First-principles data

At the DFT-PBEsol level, LiBC in P63/mmc (-0.5% uniaxial strain along [1-100]) shows a longitudinal speed of sound in a polycrystal of 12.46 km/s, a transverse speed of sound in a polycrystal of 7.882 km/s and an elastic Debye temperature of 1320 K.
At the DFT-PBEsol level, zincblende HgSe in F4̄3m, No. 216 shows a longitudinal speed of sound in a polycrystal of 2.975 km/s, a transverse speed of sound in a polycrystal of 1.344 km/s and an elastic Debye temperature of 146.9 K. As measured, HgSe (F-43m) has a Debye temperature of 151 K (from elastic constants, 10 MHz pulse-echo elastic constants).
According to PET-OMAD-S (machine-learned potential), PtCu3 in Pm-3m (at 1.5 GPa) has a longitudinal speed of sound in a polycrystal of 4.556 km/s, a transverse speed of sound in a polycrystal of 2.171 km/s and an elastic Debye temperature of 315.6 K.
According to PET-OMAD-S (machine-learned potential), fcc Pd has a longitudinal speed of sound in a polycrystal of 4.526 km/s, a transverse speed of sound in a polycrystal of 1.631 km/s and an elastic Debye temperature of 226.0 K. As measured, it has a longitudinal speed of sound of 4540 m/s (fcc, 293 K), a transverse speed of sound of 1900 m/s (fcc) and a Debye temperature of 275 K (from elastic constants, elastic constants extrapolated to 0 K).
According to PET-OMAD-S (machine-learned potential), fcc Au (external pressure of 1.5 GPa) has a longitudinal speed of sound in a polycrystal of 3.153 km/s, a transverse speed of sound in a polycrystal of 0.993 km/s and an elastic Debye temperature of 131.5 K. In the lab, Au (Fm-3m) at ambient pressure shows a longitudinal speed of sound of 3240 m/s (293 K, hard-drawn), a transverse speed of sound of 1200 m/s (293 K, hard-drawn) and a Debye temperature of 170 K (approximate).
At the PET-OMAD-S (machine-learned potential) level, MgCu2-type CaAl₂ shows a longitudinal speed of sound in a polycrystal of 6.428 km/s, a transverse speed of sound in a polycrystal of 3.826 km/s and an elastic Debye temperature of 457.8 K.
According to DFT-PBEsol, LuTiRu2 in Fm-3m has a longitudinal speed of sound in a polycrystal of 5.056 km/s, a transverse speed of sound in a polycrystal of 2.621 km/s and an elastic Debye temperature of 347.7 K.
According to DFT-PBEsol, Nb₂VB₆ in R3̄m, No. 166 has a longitudinal speed of sound in a polycrystal of 9.650 km/s, a transverse speed of sound in a polycrystal of 5.903 km/s and an elastic Debye temperature of 943.8 K.
According to DFT-PBEsol, wurtzite BN (under biaxial strain of -1.2% in the (101̄0) plane) has a longitudinal speed of sound in a polycrystal of 16.35 km/s, a transverse speed of sound in a polycrystal of 10.63 km/s and an elastic Debye temperature of 1937 K. When unstrained BN (wurtzite, P63mc) is measured, the longitudinal speed of sound is 16000 m/s (orientational average, inelastic X-ray scattering), the transverse speed of sound is 11450 m/s (orientational average, inelastic X-ray scattering) and the Debye temperature is 1400 K (300 K).
According to PET-OMAD-S (machine-learned potential), antifluorite Na₂O (external pressure of 5 GPa) has a longitudinal speed of sound in a polycrystal of 6.600 km/s, a transverse speed of sound in a polycrystal of 3.659 km/s and an elastic Debye temperature of 516.1 K.
At the PET-OMAD-S (machine-learned potential) level, B2 RuTi in Pm-3m shows a longitudinal speed of sound in a polycrystal of 6.260 km/s, a transverse speed of sound in a polycrystal of 3.429 km/s and an elastic Debye temperature of 471.1 K.
At the DFT-PBEsol level, GeC in R3̄m, No. 166 ([0001] axis strained uniaxially by +1.2%) shows a longitudinal speed of sound in a polycrystal of 7.621 km/s, a transverse speed of sound in a polycrystal of 4.808 km/s and an elastic Debye temperature of 681.2 K.
According to PET-OMAD-S (machine-learned potential), cubic ZnTe has a longitudinal speed of sound in a polycrystal of 3.749 km/s, a transverse speed of sound in a polycrystal of 2.025 km/s and an elastic Debye temperature of 221.5 K. When it is measured, the longitudinal speed of sound is 3.8 km/s (298 K) and the Debye temperature is 223 K (zincblende, from elastic constants, low-temperature limit).
At the PET-OMAD-S (machine-learned potential) level, LiPdIn₂ in Fm3̄m, No. 225 shows a longitudinal speed of sound in a polycrystal of 3.694 km/s, a transverse speed of sound in a polycrystal of 1.769 km/s and an elastic Debye temperature of 229.1 K.
At the PET-OMAD-S (machine-learned potential) level, Al₃GaAs₄ in P4̄3m, No. 215 shows a longitudinal speed of sound in a polycrystal of 5.311 km/s, a transverse speed of sound in a polycrystal of 3.000 km/s and an elastic Debye temperature of 350.0 K.
According to PET-OMAD-S (machine-learned potential), Al₃InSb₄ in P4̄3m, No. 215 has a longitudinal speed of sound in a polycrystal of 4.235 km/s, a transverse speed of sound in a polycrystal of 2.378 km/s and an elastic Debye temperature of 252.6 K.